crystal & symmetry & case & theory & remark & result & measured \\
\hline
Pd$_{2}$SnBi & Pmmn & - & r2SCAN & - & crystal density 10.52 g cm⁻³; E$_{compound}$ − E$_{competing}$ phases 13 meV per atom; E$_{coh}$ 3.83 eV/atom; electronic DOS g(E$_{F}$) 0.47 per eV per atom & - \\
CuAlSnSe4 & I-4 & neutral Se vacancy, Se-rich & r2SCAN+rVV10 & - & formation energy E$_{f}$ 2.15 eV & - \\
BaPb2H2(CO3)2 & R-3m & - & r2SCAN+rVV10 & - & bulk modulus B$_{0}$ 47 GPa & - \\
HfZr$_{2}$Ir$_{3}$(114) slab & Immm & - & r2SCAN & - & surface formation energy 2.11 J/m2 & - \\
Li5Ti7O16 & Pnnm & - & r2SCAN & - & magnetic moment 0.00 μB per atom & - \\
Na2LiAlP2 & Ibam & - & r2SCAN & - & electronic dielectric permittivity ε$_{el}$ (r2SCAN meta-GGA) 5.96 & - \\
Pd$_{4}$GeAs$_{3}$ & Pm & - & r2SCAN & - & cell volume per atom 17.0 Å³ per atom & - \\
defect stannite HgIn$_{2}$Te$_{4}$(103) slab & - & - & r2SCAN+rVV10 & - & surface formation energy 0.40 J/m2 & - \\
chalcopyrite silver aluminium sulfide & - & - & HSE06 & - & calculated smallest direct band-gap energy E$_{g}$,dir 3.16 eV; bandgap calculated with spin–orbit coupling (SOC) 3.13 eV; crystal density 3.86 g cm⁻³; E$_{compound}$ − E$_{competing}$ phases -93 meV per atom & band gap 3.13 eV (single crystal, room-temperature gap), density 3.94 g/cm³ (chalcopyrite) \\
PtSiSb(001) slab & Pbca & - & r2SCAN & - & WF 5.03 eV & - \\
Ce2Y2O7 & Fd-3m & (211) surface & r2SCAN & may be polar & surface formation energy 0.82 J/m2 & - \\
Al2Se2S & Cc & - & r2SCAN+rVV10 & - & crystal density 3.40 g cm⁻³; E$_{compound}$ − E$_{competing}$ phases 14 meV per atom; E$_{coh}$ 4.26 eV/atom & - \\